DFT results

When Ti6In2N (titanium indium nitride) (space group P4/mmm, #123) is calculated with r2SCAN, the volume per atom is 16 A^3/atom. We ran r2SCAN on the (011) surface of PbAl2S4 (space group Cccm) and found that its surface energy is 0.2 J/m2. When columbite-type CdTa2O6 is calculated with r2SCAN+rVV10, the elastic shear modulus is 62 GPa and the E-modulus is 165 GPa. When N on Te's site in ScSb3Te6 (space group R-3m) is calculated with the study of a defect (r2SCAN+rVV10, against HSE06's band edges), the E_f(defect) at E_F = (E_V + E_C)/2 for the most favorable chemical potentials is 2.74 eV. We ran r2SCAN+rVV10 on YBiTe3 (yttrium bismuth telluride) (space group R-3m, #166) and found that its elastic shear modulus is 16 GPa and its E-modulus is 40 GPa. When tellurium incorporated on the vanadium sublattice in V2O5 (vanadium oxide) (space group Pnma, #62) is calculated with the study of a defect in HSE06 (with r2SCAN+rVV10's lattice and size correction), the E_C − E_D (HSE06) is 0.98 eV, the defect acceptor ionization energy E_A − E_V calculated with HSE06 is 3.04 eV and the HSE06 ionization energy of the deepest defect level, measured from the nearer band edge is 0.98 eV. When the (10-11) surface of Rh3Te8 (space group R-3) is calculated with RPBE, the energy of hydrogen adsorption with the revised Perdew–Burke–Ernzerhof (RPBE) functional is -0.17 eV, the energy of oxygen adsorption with the revised Perdew–Burke–Ernzerhof (RPBE) functional is 1.63 eV and the DFT-RPBE ΔΔE_ads(H − O) is -1.80 eV. We ran r2SCAN+rVV10 on HfWO4 (space group P2/c) (remark: the magnetic order is undecided) and found that its net spin moment is 0.0 Bohr magnetons per atom. We ran r2SCAN+rVV10 on intermetallic BaCu (space group P63/mmc, #194) and found that its sliding energy barrier is 0.82 meV Å⁻² and its energy barrier for interlayer sliding at the more resistant gap if two exist is 0.82 meV Å⁻². When CoGe15Te8Se8 (space group P1, #1) is calculated with r2SCAN, the net spin moment is 0.0 Bohr magnetons per atom. We ran RPBE on the (10-11) surface of TaSe (space group P-6m2) and found that its RPBE-calculated adsorption energy E_ads for CO is -2.109 eV. When MgO (space group F-43m) is calculated with HSE06, the calculated smallest valence-to-conduction band separation at the same k-point is 5.29 eV. Measurements on MgO (rock-salt, Fm-3m) find a band gap of 7.8 eV (approximate). We ran r2SCAN on Y4CO3 (space group P2/c, #13) (remark: 37% if the elements aren't told apart) and found that its surface area fraction of the dominant form on the equilibrium crystal shape is 20 %. When Th3Ni3As4 (thorium nickel arsenide) (space group I-43d, #220) is calculated with r2SCAN, the bulk modulus B_0 is 128 GPa. We ran the study of doping limits (r2SCAN, against HSE06's band edges) on Zn2AlO2N (space group Cmc21, #36) and found that its E_F − E_V at the p-type doping limit is 1.91 eV and its n-type dopability limit below the conduction-band minimum (CBM) is 0.24 eV. When K3SiTe3 (space group C2/m) is calculated with r2SCAN, the formation energy per atom is -1.0 eV per atom. When Zn3TeS2 (space group Cc) is calculated with HSE06, the calculated smallest valence-to-conduction band separation at the same k-point is 2.50 eV, the ρ is 4.74 g/cm^3 and the energy relative to competing phases is 41 meV per atom. We ran r2SCAN on CoSi31B16P16 (space group C2, #5) and found that its volume per atom is 15 A^3/atom. When the (101) surface of CaNiGe (space group Pnma) (no spin) is calculated with r2SCAN, the surface energy is 0.7 J/m2. When Hg2Cd2ZnSe5 (space group I-4m2) is calculated with HSE06, the calculated smallest valence-to-conduction band separation at the same k-point is 0.78 eV and the calculated E_g^SOC is 0.66 eV. When intermetallic Fe5Co (space group P-3m1, #164) is calculated with r2SCAN, the net spin moment is 2.5 Bohr magnetons per atom. When V2SiO5 (space group I41/amd, #141) is calculated with HSE06, the calculated smallest valence-to-conduction band separation at the same k-point is 3.08 eV. When W3B2 (tungsten boride) (space group I41/amd, #141) is calculated with r2SCAN, the volume per atom is 11 A^3/atom. When Na2ZrO3 (sodium zirconium oxide) (space group C2/c, #15) is calculated with r2SCAN, the bulk modulus B_0 is 105 GPa. We ran HSE06 on Cu2Al2SeS3 (space group C2, #5) (element: Cu) and found that its average binding energy E_b of Cu inserted into the lattice voids is -0.94 eV, its volumetric swelling on copper uptake is 12.6 % and its calculated energy gap E_g of the copper-filled host is 1.94 eV. When a (110)-oriented surface of Hf3Cu4Si4 (hafnium copper silicide) (space group Immm, #71) is calculated with r2SCAN, the workfunction is 4.7 eV. We ran r2SCAN on the intermetallic MnFe2Co3 (103) surface (space group P4/mmm, #123) and found that its surface energy is 2.7 J/m2. We ran r2SCAN on Ti6PtSn (space group Pm-3) and found that its volume per atom is 17 A^3/atom. When the La2Si3O9 (10-10) surface (space group P63/m, #176) is calculated with r2SCAN, the electron affinity χ from a semilocal functional is 1.77 eV and the ionization energy (IE) calculated with a semilocal XC functional is 6.85 eV. When ordered Mg0.5Cd0.5O (space group R-3m, #166) is calculated with G0W0 from r2SCAN (with r2SCAN's spin-orbit coupling added), the calculated spin-orbit-corrected G0W0 minimum direct gap is 3.95 eV and the lowest direct bandgap relative to the fundamental bandgap (one-shot GW with spin-orbit interaction) is 0.55 eV. When cubic Laves phase ZrFe2 is calculated with r2SCAN, the volume per atom is 15 A^3/atom. In experiments on ZrFe2 (Fd-3m), the volume is 14.83 Å³/atom (diffraction). When MgMnSi2O6 (space group C2/c) is calculated with r2SCAN+U, the net spin moment is 0.0 Bohr magnetons per atom.